tetragonal calcium ferrate(VI) (space group #88) | PBEsol+SOC | computed energy band gap: 0.5 eV
trigonal MoVC (space group #157) | HSE12 | computed energy band gap: 0.0 eV; vs observed: MoVC (hexagonal): band gap = 0 eV (a metal, no gap)
Ga2AlP2N (space group Imm2) | hybrid DFT (HSE06) | computed energy band gap: 1.3 eV
wurtzite ZnO (space group P63mc) | AM05 | computed energy band gap: 1.0 eV; vs observed: band gap = 3.3 eV (hexagonal)
trigonal CdGaCsBr6 (space group #149) | mBEEF | computed energy band gap: 3.1 eV
Co2Si (space group Fm-3m), +2% biaxial strain in the (001) plane | DFT (r2SCAN) | computed energy band gap: 0.0 eV; vs observed: unstrained Co2Si (Pnma): band gap = 0 eV (metallic, no gap)
MnTe (space group F-43m) | hybrid DFT (HSE06) | computed energy band gap: 1.7 eV; vs observed: MnTe (zincblende, F-43m): band gap = 3.2 eV (film)
rhombohedral Lu5N4 (space group #166) | r2SCAN+D3(BJ)-ATM | computed energy band gap: 0.0 eV
orthorhombic Zn3V (space group #63) | PBEsol+SOC | computed energy band gap: 0.0 eV
orthorhombic Ge3Pb2C3 (space group #42) | DFT (LDA) | computed energy band gap: 0.0 eV
Mg2Pt3As (space group R-3m) | PBEsol+SOC | computed energy band gap: 0.0 eV
monoclinic ordered Sc0.5In0.5YN2 (space group #12) | HISS | computed energy band gap: 2.5 eV
orthorhombic CuNaKAs (space group #40) | r2SCAN+D3(BJ) | computed energy band gap: 1.2 eV
rhombohedral Al2In5As4P3 (space group #160), +2.25% shear strain between [1-100] and [0001] | hybrid DFT (HSE06) | computed energy band gap: 1.1 eV
YGaO2Se (space group P4mm) | hybrid DFT (HSE06) | computed energy band gap: 2.1 eV
tetragonal AgLaMgCa (space group #99) | DFT (r2SCAN) | computed energy band gap: 0.0 eV
monoclinic PtNiNb (space group #15), +4.5% biaxial strain in the (001) plane | DFT (r2SCAN) | computed energy band gap: 0.0 eV
rhombohedral TiAl2ZnO6 (space group #146) | r2SCAN+D3(BJ) | computed energy band gap: 3.5 eV
ZnCd4SSe4 (space group Imm2) | SCAN+rVV10 | computed energy band gap: 1.1 eV
GaSe (space group C2/m) | DD-PBE0 | computed energy band gap: 2.2 eV; vs observed: GaSe (layered): band gap = 2.05 eV (300 K, direct)
tetragonal AlAuS2 (space group #84) | evGW@r2SCAN | computed energy band gap: 4.7 eV
monoclinic SnHf3Se6Te2 (space group #10) | vdW-DF-C09 | computed energy band gap: 0.0 eV
Y2VAsO8 (space group I-4m2) | DFT (LDA) | computed energy band gap: 3.4 eV
monoclinic Li2ThSr2Se5 (space group #12), on the lattice of Sr2ThLi2S5 | hybrid DFT (HSE06) | computed energy band gap: 1.6 eV
monoclinic ordered PbSe0.75S0.25 (space group #8), on the lattice of Sn4Se3S | hybrid DFT (HSE06) | computed energy band gap: 1.4 eV
hexagonal yttrium dialuminide (space group #191), -2% biaxial strain in the (0001) plane | TPSS | computed energy band gap: 0.0 eV; vs observed: unstrained YAl2 (Fd-3m): band gap = 0 eV (a metal, no gap)
cubic AlCu2Pt (space group #216) | hybrid DFT (HSE06) | computed energy band gap: 0.0 eV
HfTaW4C4 (space group P2/m) | hybrid DFT (HSE06) | computed energy band gap: 0.0 eV
cubic zinc peroxide (space group #205), +1% biaxial strain in the (001) plane | hybrid DFT (HSE06) | computed energy band gap: 4.4 eV; vs observed: ZnO2 (Pa-3): band gap = 4.5 eV (nanostructure, optical measurement)
tetragonal InPt2MgBa (space group #119) | DFT-PBEsol | computed energy band gap: 0.0 eV
chalcopyrite copper gallium telluride (space group #122), +3% uniaxial strain along [110] | hybrid DFT (HSE06) | computed energy band gap: 1.2 eV; vs observed: unstrained CuGaTe2 (chalcopyrite, I-42d): band gap = 1.23 eV
RbPt2Se3 (space group R-3m), on the lattice of CsPt2Se3 | r2SCANh | computed energy band gap: 1.8 eV